| Crystal | Symmetry | System | Theory | Result |
|---|---|---|---|---|
| La2TaN2S2 | No. 139 | - | r2SCAN | formation energy -2.00 eV per atom |
| Zn11PdTe8Se4 | No. 1 | - | r2SCAN+rVV10 | formation energy -0.54 eV per atom |
| ZrO2 | P42/nmc | (001) surface, slab: large | the study of adsorption in HSE06+D4 (starting from r2SCAN's structures) | adsorption energy of F by HSE06+D4 1.36 eV |
| Mg15Hf16ZrN32 | No. 115 | - | r2SCAN | density 8.74 g/cm³; energy above competing phases 7 meV/atom; cohesive energy 6.17 eV/atom; states at Fermi level 0.08 per eV per atom |
| HfZrSe4 | No. 15 | - | r2SCAN+rVV10 | density 6.07 g/cm³; energy above competing phases 30 meV/atom; cohesive energy 5.44 eV/atom |
| PdPt2Ag12Au21 | No. 164 | - | r2SCAN | density 15.92 g/cm³; energy above competing phases 27 meV/atom; cohesive energy 3.43 eV/atom; states at Fermi level 0.28 per eV per atom |
| Ni3Cu2Al5 | No. 123 | - | r2SCAN | magnetic moment 0.00 μB per atom |
| Mg2Be4GaAl3N8 | P-3m1 | - | r2SCAN | density 3.58 g/cm³; energy above competing phases 91 meV/atom; cohesive energy 5.12 eV/atom |
| Fe2VAl | No. 123 | - | r2SCAN | formation energy -0.24 eV per atom |
| Ga3TeS2 | No. 63 | - | HSE06 | formation energy -0.65 eV per atom |
| Ti4Ta2O13 | No. 12 | - | HSE06 | calculated least direct gap 4.17 eV |
| Sc4ZrN5 (010) surface | No. 65 | - | r2SCAN | work function 2.48 eV |
| CuAu (112) surface | No. 141 | - | the study of adsorption in HSE06+D4 (starting from r2SCAN's structures) | adsorption energy of O by HSE06+D4 1.92 eV; adsorption energy of OH by HSE06+D4 0.39 eV; adsorption energy of O less that of OH by HSE06+D4 1.52 eV |
| MgRhVO4 | No. 74 | - | SCAN | largest atomic moment 1.50 μB; magnetisation 0.00 T; lead of parallel spins over the best other order -35 meV per magnetic atom |
| Gd2Ir3Si | R-3m | - | r2SCAN | magnetic moment 2.38 μB per atom |
| BaTa4O11 | P6322 | - | r2SCAN | calculated band gap 3.98 eV |
| LiCuZnGeS4 | No. 82 | - | HSE06 | formation energy -0.79 eV per atom |
| Y2SbO2 (103) surface | No. 139 | - | r2SCAN | surface energy 0.86 J/m² |
| LuHf2Pt3Sn2Bi (100) surface | No. 36 | - | r2SCAN | surface energy 1.34 J/m² |
| Ca8Hf3GeO16 | P21/m | ion: Mn2+ | a hybrid's calculation of manganese's light (HSE06 ΔSCF on r2SCAN+U's structure, scaled to measurement) | energy of Mn²⁺'s emission 1.79 eV |
| Pt4Ge2SiB (001) surface | No. 4 | - | PBEsol | surface energy 1.21 J/m² |
| BeCl2 | No. 160 | - | HSE06 | calculated band gap 4.86 eV |
| CoNi2Cu4 | No. 166 | - | r2SCAN | density 9.24 g/cm³; energy above competing phases 20 meV/atom; cohesive energy 4.22 eV/atom; states at Fermi level 0.61 per eV per atom |
| Mg13Cu15Be5 | No. 156 | - | r2SCAN | magnetic moment 0.00 μB per atom |